Simulation summary

Q: What does HSE06 hybrid DFT give for Zn2TeO5 [C2/c, monoclinic]?
A: The computed bandgap is 3.11 eV.

Q: What does r2SCAN meta-GGA give for ScAsO4 [Cmcm]?
A: The computed bandgap is 3.62 eV.

Q: What does HSE06 hybrid DFT give for SrPdCu2Si [Imm2]?
A: The computed bandgap is 0.00 eV.

Q: What does HSE06 hybrid DFT give for LiTlPtO4 [Imma, orthorhombic]?
A: The computed bandgap is 2.52 eV.

Task: estimate the HSE06 hybrid DFT result for CsRuH2F8 [C2/m].
Answer: computed bandgap 3.77 eV

Q: What does HSE06 hybrid DFT give for BaAu2O4 [I4_1/a, tetragonal]?
A: The computed bandgap is 3.10 eV.

Q: What does HSE06 hybrid DFT give for KSrVO4 [P2_12_12_1, orthorhombic]?
A: The computed bandgap is 5.50 eV.

Q: What does r2SCAN meta-GGA give for LiTlTeS3 [Cmcm]?
A: The computed bandgap is 0.00 eV.

Q: What does r2SCAN+rVV10 give for Sr6AuAs2N [P21/c]?
A: The computed bandgap is 0.00 eV.

Experiment gives SrMnO3 (4H hexagonal perovskite, P63/mmc) a band gap of 2.5 eV (film, UV-Vis transmission).
Task: estimate the HSE06 hybrid DFT result for SrMnO3 [C2/m, monoclinic].
Answer: computed bandgap 3.93 eV

Task: estimate the HSE06 hybrid DFT result for C14H12N2NiO2 [P2_1/c, monoclinic].
Answer: computed bandgap 2.97 eV

Task: estimate the r2SCAN meta-GGA result for Y2NiRu [Fm-3m, cubic].
Answer: computed bandgap 0.00 eV